Calculated properties

compound, symmetry, case, theory, average volume per atom [Å³/atom], observed
hexagonal WSeS, P-6m2, -2.4% biaxial strain in the (0001) plane, GFN1-xTB (tight binding), 17.2, -
Cu3Au-type InNi3, -, -, GGA-PBEsol, 12.5, -
trigonal Zn2CaSb2, P-3m1, at 1 GPa, r²SCAN, 25.1, Zn2CaSb2 (P-3m1) at ambient pressure: volume 25.50 Å³/atom (diffraction)
monoclinic Ni2CoHfSi4, Pm, -1% uniaxial strain along [100], MACE-MPA-0 (machine-learned potential), 13.3, -
tetragonal V4BaCs2O12, P4/mmm, -, GGA-PBEsol, 19.4, -
trigonal Ga2InPAs2, P3m1, -, r²SCAN, 23.8, -
trigonal GaIn2P2As, P3m1, -, BLYP, 27.4, -
anatase TiO2, -, +2.4% biaxial strain in the (001) plane, PET-OMAD-S (machine-learned potential), 11.5, unstrained TiO2 (I41/amd): volume 12.01 Å³/atom (diffraction)
zincblende MgTe, -, -, PW91, 34.9, MgTe (P63mc): volume 33.00 Å³/atom (diffraction)
tetragonal ZrHfO4, P-4m2, -, LDA, 10.7, -
orthorhombic Sn2Ni3, Pnma, +1% biaxial strain in the (001) plane, PET-MAD-S 1.6 (machine-learned potential), 15.0, -
tetragonal In4BaSi3, P4/mmm, +0.8% uniaxial strain along [100], PET-MAD-S 1.6 (machine-learned potential), 25.6, -
L10 NiMn, P4/mmm, at 9 GPa, PET-OMat-S (machine-learned potential), 10.4, NiMn (P4/mmm) at ambient pressure: volume 11.89 Å³/atom (diffraction)
orthorhombic Ni2ZnO4, Imma, -0.75% uniaxial strain along [100], MACE-MPA-0 (machine-learned potential), 10.3, -
orthorhombic PdSr2O3, Immm, -, GGA-PBE, 15.5, volume 15.10 Å³/atom (diffraction)
orthorhombic TaSbO5, Amm2, -, GGA-PBE, 14.1, -